Task: estimate the HSE12s result for MnNi5 (space group P-62m, hexagonal) (-0.75% (0001) biaxial strain).
Answer: computed band gap 0.0 eV

Q: What does rVV10 give for C2H12F6N6Ti (space group C2/m, monoclinic) (-1.2% (001) biaxial strain)?
A: The volume is 10 Å³/atom.

Task: estimate the rev-vdW-DF2 result for Ge3O8Sn5 (space group P4mm, tetragonal) ((001)-plane biaxial strain: +2.4%, cell clamped out of plane).
Answer: mean distance to the nearest neighbour 2.192 Å, shortest distance from Sn to its first shell of neighbours 2.245 Å and longest distance from Sn to its first shell of neighbours 2.253 Å

Q: What does DFT (LDA) give for C2N2O6S2 (space group C2/c, monoclinic) (pressure: 6 GPa)?
A: The mean electron mass is 2.59 m_e.

Q: What does DFT (LDA) give for CaF4In2 (space group I4/mmm, tetragonal)?
A: The hole mass (harmonic mean over directions) is 0.828 m_e.

Task: estimate the DFT-PBEsol result for N3Ti2Zr (space group I4/mmm, tetragonal).
Answer: density of states within about 0.2 eV of the Fermi level 0.384 states/eV per atom

Q: What does PET-MAD-S 1.6 (machine-learned potential) give for As2In5N2P (space group Imm2, orthorhombic)?
A: The elastic Debye temperature is 289.8 K.

Q: What does r2SCANh give for BeCd3Mg2Te6 (space group P3m1, trigonal) (-0.5% (0001) biaxial strain)?
A: The computed band gap is 2.1 eV.

Q: What does GW (G0W0 from r2SCAN) give for As4LaSc3Se4 (space group Pm, monoclinic) (+1.5% (010) biaxial strain)?
A: The computed band gap is 0.4 eV.

Task: estimate the DFT-HSE06 result for Ba2PbZr3O9 (space group C2).
Answer: computed band gap 4.8 eV

Q: What does DFT (LDA) give for As (arsenic) (space group R-3m, rhombohedral)?
A: The hole mass (harmonic mean over directions) is 0.885 m_e.
In the lab, As (orthorhombic black-phosphorus type, Cmce) shows a hole mass of 0.61 m_e (along a, 90 K, NanoARPES).

Task: estimate the rev-vdW-DF2 result for AgAs3C4 (space group Ima2, orthorhombic).
Answer: reflectance at 589 nm 44.34 %, refractive index at 589 nm 3.037, extinction coefficient at 589 nm 2.351, refractive index at 193 nm 1.377 and extinction coefficient at 193 nm 1.649

Q: What does DFT (LDA) give for H4Ti (space group C2/c, monoclinic) (pressure: 2 GPa)?
A: The density of states within about 0.2 eV of the Fermi level is 0.089 states/eV per atom.

Task: estimate the OFR2 result for LaNiSb (space group P63/mmc, hexagonal).
Answer: density of states within about 0.2 eV of the Fermi level 0.471 states/eV per atom

Task: estimate the DFT-PBEsol result for HfIn3Ti12 (space group Imm2, orthorhombic).
Answer: volume 18 Å³/atom

Task: estimate the rVV10 result for C7H9N (space group C2/c, monoclinic) (pressure: 6 GPa).
Answer: lowest optical phonon at the zone centre (negative if imaginary) 56.57 cm⁻¹